DFT-r2SCAN gives Pb₄Se₂SnTe₃ [R3m, no. 160] (-4.5% biaxial strain parallel to (0001)) a lattice constant a of 4.292 Å, a lattice constant c of 57.68 Å, a density of 8.055 g/cm³, a mean distance to the nearest neighbour of 3.110 Å, a shortest distance from Sn to its first shell of neighbours of 3.125 Å and a longest distance from Sn to its first shell of neighbours of 3.132 Å.

DFT-r2SCAN gives AlPS₄ [I-4, no. 82] a lattice constant a of 5.591 Å, a lattice constant c of 8.709 Å, a density of 2.271 g/cm³ and a mean distance to the nearest neighbour of 2.086 Å.

DFT-r2SCAN predicts that B₃V₂ [Cmcm, no. 63] has a lattice constant a of 3.022 Å, a lattice constant b of 18.34 Å, a lattice constant c of 2.970 Å, a density of 5.421 g/cm³, a mean distance to the nearest neighbour of 1.938 Å and a shortest distance from B to its first shell of neighbours of 1.719 Å. When it is measured, a = 3.06, b = 18.429, c = 2.984 Å (diffraction, on the paper's own axes).

DFT-r2SCAN gives C₄GeSi₃Ta₂ [I-4m2, no. 119] (-1.5% biaxial strain parallel to (110)) a lattice constant a of 3.309 Å, a lattice constant c of 24.59 Å, a density of 6.994 g/cm³, a mean distance to the nearest neighbour of 1.990 Å, a shortest distance from Ta to its first shell of neighbours of 2.077 Å and a longest distance from Ta to its first shell of neighbours of 2.083 Å.

DFT-r2SCAN gives Cs₂GeHgSe₄ [I-42m, no. 121] (under uniaxial strain of -3.6% in the [110] direction) a lattice constant a of 8.585 Å, a lattice constant c of 7.142 Å, a density of 5.404 g/cm³, a mean distance to the nearest neighbour of 2.728 Å, a shortest distance from Hg to its first shell of neighbours of 2.736 Å and a longest distance from Hg to its first shell of neighbours of 2.741 Å.

DFT-r2SCAN gives AlAs₃BIn [Cm, no. 8] a lattice constant a of 12.95 Å, a lattice constant b of 3.847 Å, a lattice constant c of 5.631 Å, a density of 4.959 g/cm³, a mean distance to the nearest neighbour of 2.252 Å and a β of the conventional cell of 115.7 °.

DFT-HSE06 gives F₅K₂MoO [I4mm, no. 107] (remark: doubtful: two programs disagree under PBEsol) a lattice constant a of 6.050 Å, a lattice constant c of 8.710 Å and a mean distance from the K site to its 12 nearest neighbours of 3.061 Å.

r2SCAN+D3(BJ) predicts that Hf₂PtSe₈Sn [P2/m, no. 10] (under uniaxial strain of +1.2% in the [100] direction) has a lattice constant a of 6.542 Å, a lattice constant b of 3.748 Å, a lattice constant c of 12.17 Å, a density of 7.247 g/cm³, a mean distance to the nearest neighbour of 2.625 Å and a shortest distance from Se to its first shell of neighbours of 2.542 Å.

DFT-r2SCAN predicts that AuCuY₂ [P4/mmm, no. 123] has a lattice constant a of 4.997 Å, a lattice constant c of 3.526 Å, a density of 8.266 g/cm³ and a mean distance to the nearest neighbour of 3.058 Å.

DFT-PBEsol gives Al₃As₂InN₂ [P3m1, no. 156] (+1% biaxial strain parallel to (11-20)) a lattice constant a of 3.663 Å, a lattice constant c of 12.25 Å, a density of 4.400 g/cm³, a mean distance to the nearest neighbour of 2.162 Å, a shortest distance from N to its first shell of neighbours of 1.885 Å and a longest distance from N to its first shell of neighbours of 2.200 Å.

DFT-r2SCAN predicts that Au₃CsRb₂ [P4/mmm, no. 123] has a lattice constant a of 4.161 Å, a lattice constant c of 12.46 Å, a density of 6.891 g/cm³ and a mean distance to the nearest neighbour of 3.573 Å.

DFT-r2SCAN predicts that AlPSeZn [R3m, no. 160] has a lattice constant a of 3.921 Å, a lattice constant c of 19.33 Å, a density of 3.917 g/cm³, a mean distance to the nearest neighbour of 2.369 Å, a shortest distance from Zn to its first shell of neighbours of 2.332 Å and a longest distance from Zn to its first shell of neighbours of 2.460 Å.

DFT-PBEsol predicts that hcp Co [P63/mmc] (+2% uniaxial strain along [1-100]) has a lattice constant a of 2.490 Å, a lattice constant c of 3.953 Å, a density of 9.348 g/cm³, a mean distance to the nearest neighbour of 2.435 Å, a shortest distance from Co to its first shell of neighbours of 2.435 Å and a longest distance from Co to its first shell of neighbours of 2.490 Å. Experiment gives unstrained Co (hcp, P63/mmc) a = 2.506, c = 4.069 Å. Experiment gives unstrained Co (α, hexagonal, P63/mmc) a density of 8.9 g/cm³.

DFT-r2SCAN predicts that AgCu₄Li₅ [Cmmm, no. 65] has a lattice constant a of 3.738 Å, a lattice constant b of 19.66 Å, a lattice constant c of 3.737 Å, a density of 4.799 g/cm³ and a mean distance to the nearest neighbour of 2.576 Å.

DFT-r2SCAN predicts that B₂CrV [Amm2, no. 38] (under 10 GPa) has a lattice constant a of 2.897 Å, a lattice constant b of 2.937 Å, a lattice constant c of 7.815 Å, a density of 6.221 g/cm³ and a mean distance to the nearest neighbour of 1.961 Å.

DFT-r2SCAN gives Cs₂F₄O₂Os [C2/m, no. 12] a lattice constant a of 10.68 Å, a lattice constant b of 6.365 Å, a lattice constant c of 4.986 Å, a density of 5.530 g/cm³, a mean distance to the nearest neighbour of 2.158 Å and a β of the conventional cell of 90.44 °.

DFT-r2SCAN predicts that CdS₄Zn₃ [Amm2, no. 38] has a lattice constant a of 3.884 Å, a lattice constant b of 7.803 Å, a lattice constant c of 11.06 Å, a density of 4.328 g/cm³, a mean distance to the nearest neighbour of 2.358 Å and a mean distance from S to its 4 nearest neighbours of 2.389 Å.

DFT-r2SCAN gives BaWSe4 [I41/amd] (-1% biaxial strain in the (001) plane) a lattice constant a of 10.22 Å, a lattice constant c of 8.272 Å, a density of 4.899 g/cm³, a mean distance to the nearest neighbour of 2.479 Å, a shortest distance from Ba to its first shell of neighbours of 3.324 Å and a longest distance from Ba to its first shell of neighbours of 3.333 Å.

DFT-r2SCAN predicts that CsKAg2O4 [C2] (-3% biaxial strain in the (001) plane) has a lattice constant a of 6.763 Å, a lattice constant b of 9.204 Å, a lattice constant c of 5.819 Å, a density of 4.325 g/cm³, a mean distance to the nearest neighbour of 2.195 Å and a shortest distance from Ag to its first shell of neighbours of 1.990 Å.

DFT-HSE06 gives C₅CuFeN₆O [I4mm, no. 107] (-2.4% biaxial strain parallel to (001)) a lattice constant a of 6.933 Å, a lattice constant c of 11.11 Å, a density of 1.738 g/cm³, a mean distance to the nearest neighbour of 1.231 Å, a longest distance from N to its first shell of neighbours of 1.152 Å and a strain normal to the (001) plane of 0.749 %.

DFT-HSE06 gives LiO [P42/mnm] a lattice constant a of 4.772 Å, a lattice constant c of 3.411 Å, a density of 1.962 g/cm³ and a mean distance to the nearest neighbour of 1.699 Å. As measured, LiO (hexagonal, P63/mmc) has a density of 2.31 g/cm³ (298 K).

HSE06+D3 predicts that BrCl₂I [P-1, no. 2] (under 2 GPa) has a lattice constant a of 5.307 Å, a lattice constant b of 5.622 Å, a lattice constant c of 8.346 Å, a density of 3.969 g/cm³, a mean distance to the nearest neighbour of 2.460 Å and a shortest distance from Br to its first shell of neighbours of 2.476 Å.

DFT-r2SCAN predicts that AlInPSb [R3m, no. 160] (-1.2% biaxial strain parallel to (0001)) has a lattice constant a of 4.178 Å, a lattice constant c of 21.30 Å, a density of 4.559 g/cm³, a mean distance to the nearest neighbour of 2.551 Å, a shortest distance from Al to its first shell of neighbours of 2.497 Å and a longest distance from Al to its first shell of neighbours of 2.653 Å.

DFT-r2SCAN gives Cu₅Sc [F-43m, no. 216] a lattice constant a of 6.815 Å, a density of 7.613 g/cm³ and a mean distance to the nearest neighbour of 2.539 Å.

DFT-HSE06 predicts that 27R-CSi (under uniaxial strain of -3% in the [1-100] direction) has a lattice constant a of 3.010 Å, a lattice constant c of 68.02 Å, a density of 3.307 g/cm³, a mean distance to the nearest neighbour of 1.853 Å, a shortest distance from Si to its first shell of neighbours of 1.852 Å and a longest distance from Si to its first shell of neighbours of 1.888 Å. In experiments on unstrained CSi (27R, R3m), a = 3.08, c = 68 Å and the density is 3.21 g/cm³.

r2SCAN+rVV10 gives CHgN₂ [P2₁/c, no. 14] (under uniaxial strain of -1.2% in the [001] direction) a lattice constant a of 5.480 Å, a lattice constant b of 7.010 Å, a lattice constant c of 6.642 Å, a density of 6.694 g/cm³, a mean distance to the nearest neighbour of 1.435 Å and a shortest distance from N to its first shell of neighbours of 1.187 Å. In the lab, CHgN2 (P21/c) shows a = 5.552 Å (diffraction by Liu et al., on the paper's own axes).

r2SCAN+rVV10 gives Be₄S₃Te [Pm, no. 6] a lattice constant a of 6.182 Å, a lattice constant b of 3.603 Å, a lattice constant c of 6.751 Å, a density of 2.994 g/cm³, a mean distance to the nearest neighbour of 2.138 Å and a β of the conventional cell of 106.6 °.

DFT-HSE06 gives AsCd₂Ge₂P₃ [C2, no. 5] (under uniaxial strain of -2% in the [100] direction) a lattice constant a of 12.12 Å, a lattice constant b of 5.847 Å, a lattice constant c of 5.855 Å, a density of 4.860 g/cm³, a mean distance to the nearest neighbour of 2.398 Å and a shortest distance from As to its first shell of neighbours of 2.425 Å.

DFT-HSE06 predicts that Br₄CsCu₂Li [I222, no. 23] has a lattice constant a of 6.746 Å, a lattice constant b of 8.666 Å, a lattice constant c of 9.330 Å, a density of 3.571 g/cm³, a mean distance to the nearest neighbour of 2.496 Å and a mean distance from Cu to its 3 nearest neighbours of 2.414 Å.

DFT-r2SCAN predicts that chalcopyrite AgAlSe₂ [I-42d, no. 122] (under uniaxial strain of -1% in the [001] direction) has a lattice constant a of 6.026 Å, a lattice constant c of 10.82 Å, a density of 4.949 g/cm³, a mean distance to the nearest neighbour of 2.463 Å, a shortest distance from Ag to its first shell of neighbours of 2.665 Å and a longest distance from Ag to its first shell of neighbours of 2.665 Å. In experiments on unstrained AgAlSe2 (chalcopyrite, I-42d), a = 5.956, c = 10.75 Å and the density is 5.07 g/cm³ (X-ray).

DFT-r2SCAN predicts that MoO₈SiY₂ [I-4, no. 82] (+1.2% biaxial strain parallel to (001)) has a lattice constant a of 5.092 Å, a lattice constant c of 10.90 Å, a density of 5.052 g/cm³, a mean distance to the nearest neighbour of 1.824 Å, a shortest distance from Mo to its first shell of neighbours of 1.781 Å and a longest distance from Mo to its first shell of neighbours of 1.781 Å.

DFT-r2SCAN gives GaIn₂Na₃O₆ [P-31m, no. 162] (under uniaxial strain of +1% in the [0001] direction) a lattice constant a of 5.404 Å, a lattice constant c of 5.713 Å, a density of 5.337 g/cm³, a mean distance to the nearest neighbour of 2.181 Å, a shortest distance from In to its first shell of neighbours of 2.190 Å and a longest distance from In to its first shell of neighbours of 2.190 Å.